DFT results

1. orthorhombic MgGeN2 [Pna21], wavelength: 355, thickness: 2000, diameter: 50, bias: 3, gap: HSE06, bands: hse06: a photodiode's simulation (drift-diffusion, with HSE06's gap and carriers and r2SCAN's spectrum) (remark: for evenly absorbed light, since the calculation absorbs none) photodetector bandwidth 6.18 GHz, photocurrent density at saturation 831.2 A/cm²
2. NRuV₂ [P6₃/mmc]: phonons alone in r2SCAN, at 300 K electronic mean free path ℓ at T = 300 K from r²SCAN, with any spin–orbit coupling correction included 3.7 nm, ρph(300 K) 27.99 micro-ohm cm
3. Sc2BC2 [I4/mmm]: phonons alone in r2SCAN, at 300 K r2SCAN electron mean free path at 300 K 8.0 nm
4. FeMg₃₀NbO₃₂ [P4/mmm]: r2SCAN+U volume per atom 9.4 Å³/atom
5. Ca₅MnO₆ [C2/m], temperature: 300: DFT-r2SCAN (remark: without scattering by spins) lattice thermal conductivity along the most conductive direction at 300 K (BTE, r2SCAN) 4.88 W/m-K, κL (avg., isotopically pure, 300 K, r2SCAN-BTE) 4.80 W/m-K, aa component of the lattice thermal conductivity tensor at 300 K (BTE with r2SCAN force constants) 4.87 W/m-K, lattice thermal conductivity along the b axis at 300 K (BTE, r2SCAN) 4.74 W/m-K, lattice thermal conductivity κL in the c direction at 300 K from the phonon BTE with the r2SCAN functional 4.74 W/m-K
6. Bi₂In₂Se₅ [R3m]: DFT-HSE06 calculated Eg (direct) 0.77 eV, calculated band gap with SOC 0.16 eV
7. LaNb₈O₁₄ [Pbam]: Meep, on r2SCAN wire-grid polarisation extinction ratio for 365 nm light 15.1 dB, wire-grid transmittance T at λ = 365 nm 69 %
8. BaSm2O4 [Pnma]: DFT-r2SCAN aa component of the lattice thermal conductivity tensor at 300 K (BTE with r2SCAN force constants) 2.91 W/m-K, lattice thermal conductivity along the b axis at 300 K (BTE, r2SCAN) 6.24 W/m-K, lattice thermal conductivity κL in the c direction at 300 K from the phonon BTE with the r2SCAN functional 2.61 W/m-K, mean free path above which phonons carry half of the heat at 300 K (Boltzmann transport, r²SCAN) 24.0 nm, κL (avg., isotopically pure, 300 K, r2SCAN-BTE) 3.96 W/m-K, Γ_4ph/Γ_total of heat-carrying phonons at 300 K (r2SCAN, BTE) 7.4 %
9. spinel Hf₃N₄: DFT-r2SCAN ion-clamped dielectric constant (r²SCAN) 8.00
10. Ag₂O₃ [Fdd2], temperature: 300, mass of: O, mass: 107.9: Boltzmann equation in r2SCAN, with O's mass set to 107.9 κl,avg (300 K, BTE, r2SCAN, mass of one element modified) 8.10 W/m-K, largest principal value of the r2SCAN BTE lattice thermal conductivity tensor at 300 K with the mass of one element artificially altered 9.83 W/m-K, κ_lat along the lowest-conductivity axis (T = 300 K, BTE, r²SCAN, mass of one atomic species changed) 5.13 W/m-K, lattice thermal conductivity anisotropy κ_max/κ_min at 300 K with one element's mass changed (BTE, r2SCAN) 1.92, direction-averaged κL at 300 K without isotope scattering (r2SCAN phonon BTE, modified atomic mass for one element) 8.12 W/m-K, mean fractional linewidth ⟨Γ/ω⟩ at T = 300 K from the phonon BTE (r2SCAN, one element assigned a different mass) 0.70 %
11. NpBi3 [I4/mmm]: r2SCAN, from the optical spectrum intraband plasma energy ħω_p 5.27 eV
12. AsBeGeP [Cc]: AMSET without the carriers' screening of phonons (r2SCAN's bands fitted to HSE06's, with spin-orbit coupling) AMSET carrier mobility at a p-type doping level of 10¹⁹ cm⁻³ and T = 900 K 71 cm² V⁻¹ s⁻¹
13. CsNaTe [P4/nmm]: AMSET without the carriers' screening of phonons (r2SCAN's bands fitted to HSE06's, with spin-orbit coupling) μh (AMSET, 600 K) 2 cm² V⁻¹ s⁻¹, maximum p-type power factor at 600 K from AMSET 0.9 μW/(cm K²), AMSET thermopower at 600 K for 10¹⁹ cm⁻³ hole doping 363 μV K⁻¹, peak p-type ZT at 600 K with an assumed lattice thermal conductivity 0.05, second-best-axis μp at 600 K computed with AMSET 3 cm² V⁻¹ s⁻¹, polar optical phonon scattering rate of holes in the pure crystal at 600 K 630.2 per ps
14. (10-1) B₂F₄ surface [P2₁/c]: r2SCAN+rVV10 surface energy per unit area 0.17 J/m²
15. AlO₉V₃ [C2/c]: Meep, on r2SCAN+rVV10 with the gap of HSE06 wire-grid polarisation extinction ratio for 193 nm light 23.7 dB, wire-grid transmittance T at λ = 193 nm 29 %
16. Cl₂Ni₂O₃Te [P2₁/m]: r2SCAN+U+rVV10 four-phonon scattering fraction for heat-carrying modes at 300 K from the Boltzmann transport equation with r2SCAN+U 11.0 %, Λ50 (r2SCAN+U phonon BTE, 300 K) 37.4 nm
17. CdZn2Se3 [Cc]: r2SCAN+rVV10 enthalpy of formation -0.79 eV atom⁻¹
18. zircon-type CrO₄Tb: DFT-r2SCAN volume per atom 13.3 Å³/atom; vs observed: volume 13.48 Å³/atom (diffraction)
19. ordered CdSnAs₀.₅P₁.₅ [C2]: DFT-HSE06 calculated Eg (direct) 0.91 eV
20. Au₄V [I4/m]: DFT-r2SCAN shear modulus G 40 GPa, Young modulus 110 GPa
21. W2NiB2 [Immm], (112) surface, no spin: DFT-r2SCAN work function 5.01 eV
22. L21 AlCo₂Mn: DFT-r2SCAN largest atom-resolved magnetic moment 2.86 μ_B, saturation magnetisation μ_0M_s 1.06 T, unsigned degree of spin polarisation at EF 37 %, energy advantage of parallel spin alignment over the best alternative arrangement 40 meV per magnetic atom; vs observed: saturation magnetisation 0.988 T (bulk)
23. B20 GeRu: DFT-r2SCAN aa component of the lattice thermal conductivity tensor at 300 K (BTE with r2SCAN force constants) 8.95 W/m-K, lattice thermal conductivity along the b axis at 300 K (BTE, r2SCAN) 8.95 W/m-K, lattice thermal conductivity κL in the c direction at 300 K from the phonon BTE with the r2SCAN functional 8.95 W/m-K, mean free path above which phonons carry half of the heat at 300 K (Boltzmann transport, r²SCAN) 33.4 nm, κL (avg., isotopically pure, 300 K, r2SCAN-BTE) 9.33 W/m-K, Γ_4ph/Γ_total of heat-carrying phonons at 300 K (r2SCAN, BTE) 4.0 %
24. (011) CHfTa surface [Pnma]: DFT-r2SCAN work function 3.49 eV
25. Cu2FeO2(BO3) [P21/c]: r2SCAN+U with the gap of HSE06, with independent particles film k at 248 nm 0.74, thin-film refractive index (n) at λ = 248 nm 2.43
26. AsMgPSn [I2₁2₁2₁]: r2SCAN, averaged at 300 K, over all directions avg. mh* 0.60 m_0
27. N₃Y₂Zr₂ [C2/m]: isotropic Eliashberg theory in r2SCAN superconducting critical temperature Tc from the isotropic Eliashberg equations 0.4 K
28. ordered Sc₂Se₀.₅S₂.₅ [C2/m]: DFT-r2SCAN enthalpy of formation -2.06 eV atom⁻¹
29. (01-15) In₃Se₂ surface [R-3m]: r2SCAN+rVV10 (remark: perhaps lowered by a distortion) surface energy per unit area 0.26 J/m²
30. Gd3InO6 [Ia-3]: DFT-HSE06 calculated Eg (direct) 3.71 eV, calculated band gap with SOC 3.62 eV
31. Ba3ZnO4 [R-3c], (0001) surface: DFT-r2SCAN valence band maximum below the vacuum level 3.24 eV
32. AlGaO₃ [R32]: DFT-r2SCAN lattice thermal conductivity along the most conductive direction at 300 K (BTE, r2SCAN) 15.73 W/m-K